DFT results

Within r2SCAN+rVV10, C18H17NO [P-1] is found to have a bulk/shear modulus ratio of 2.42, a longitudinal sound velocity of 3.85 km s⁻¹, a shear sound velocity of 1.99 km s⁻¹, an average elastic wave velocity v_m of 2.22 km s⁻¹, a T_D of 323 K and a glass limit of κ_lat of 1.0 W/m·K. cubic MoFeRuZn [F-43m] was studied in r2SCAN meta-GGA, where its volume per atom equals 13.6 Å³ per atom. Within r2SCAN meta-GGA, YMgIn [P63/mmc] is found to have a N(E_F) of 0.18 per eV per atom. monoclinic Na₂PbMnBr₈ [P2/m] was studied in r2SCAN+U+rVV10, where its Mn-site μ_spin magnitude (incl. SOC) equals 4.02 μB, its Br-site μ_spin magnitude (incl. SOC) equals 0.10 μB and its total m_s (with SOC) equals 3.19 μB per formula unit. triclinic PtAuF₆ [P-1] was studied in HSE06 hybrid DFT, where its calculated min. direct gap equals 2.75 eV and its calculated band gap with SOC equals 2.39 eV. orthorhombic Hf₂CuZn₃ [Fmmm] was studied in r2SCAN meta-GGA, where its small-sphere absorption in water over the 400–700 nm range equals 19 μm²/μm³ and its small-sphere absorption in water over the 700–1350 nm range equals 6.7 μm²/μm³. Within r2SCAN + spin-orbit coupling, tungsten bronze K₂YNb₅O₁₅ is found to have a valence-band spin splitting of 0.00 meV, a valence-band spin-splitting strength α_v of 0.00 eV Å, a conduction-band spin splitting of 0.00 meV and a conduction-band spin-splitting constant α of 0.00 eV Å. MnSb3(PO4)4 [Pm] was studied in r2SCAN+U, where its E_form equals -2.10 eV atom⁻¹. orthorhombic VFeIrPt [Pmmm] was studied in r2SCAN meta-GGA, where its V-site μ_spin magnitude (incl. SOC) equals 1.56 μB, its Fe-site μ_spin magnitude (incl. SOC) equals 3.09 μB, its Ir-site μ_spin magnitude (incl. SOC) equals 0.36 μB and its total m_s (with SOC) equals 1.72 μB per formula unit. Within r2SCAN+U, triclinic CuNiP₂O₇ [P-1] is found to have an E_form of -2.01 eV atom⁻¹. hexagonal cerous phosphate [P6₂22] was studied in r2SCAN+U, where its B_0 equals 101 GPa. In the lab, CePO4 (P21/c) shows a bulk modulus of 121 GPa (polycrystal). Lu3Pt4 [R-3] was studied in r2SCAN meta-GGA, where its mean Bader atomic volume of lutetium equals 13.3 Å³ and its mean Bader atomic volume of platinum equals 23.8 Å³.